Computed values

Formula & Symmetry & Case & Method & Cell volume per atom [A^3/atom] & experimental value \\
\hline
In3Ga2P4As & Imm2 & - & DFT (r2SCAN) & 24.0 & - \\
BaO3 & Aea2 & at 5 gigapascals & r²SCAN+D3(BJ) & 15.3 & - \\
anatase (titanium(IV) oxide) & - & biaxially strained by +2% in the (100) plane & PET-MAD-S 1.6 (machine-learned potential) & 11.6 & unstrained TiO2 (I41/amd): volume = 11.36 Å³/atom (diffraction) \\
α-silver aluminium oxide & - & - & CHGNet 0.3.0 (machine-learned potential) & 11.4 & AgAlO2 (P63/mmc): volume = 11.09 Å³/atom (diffraction) \\
c-trizirconium tetranitride & I-43d & biaxially strained by +2% in the (001) plane & hybrid DFT (HSE06) & 11.2 & unstrained Zr3N4 (I-43d): volume = 10.94 Å³/atom (diffraction) \\
Cu2ZnSiSeSTe2 & Cm & - & MACE-MPA-0 (machine-learned potential) & 23.7 & - \\
CsVOBr4 & C2 & - & WC & 31.3 & - \\
Pb3ZnSe4 & Amm2 & - & PET-OMat-S (machine-learned potential) & 29.7 & - \\
chalcopyrite cadmium tin diarsenide & - & biaxially strained by -0.8% in the (110) plane & DFT (r2SCAN) & 28.1 & - \\
ScHf5 & P-62m & - & hybrid DFT (HSE06) & 23.0 & - \\
MgHgZnCdTe4 & Cm & - & SevenNet-l3i5 (machine-learned potential) & 34.4 & - \\
Ni3AuSn2 & P-3m1 & - & hybrid DFT (HSE06) & 14.7 & - \\
Nb & Im-3m & -1% biaxial strain in the (001) plane & DFT (LDA) & 17.2 & unstrained Nb (Im-3m): volume = 18.07 Å³/atom (diffraction) \\
RbCdClBr2 & P2_1/m & biaxially strained by -0.75% in the (001) plane & DFT (r2SCAN) & 32.4 & - \\
ScPtNiZn & F222 & - & MACE-MPA-0 (machine-learned potential) & 15.1 & - \\
MgTiTeO6 & P312 & - & r²SCAN+D3(BJ) & 11.0 & - \\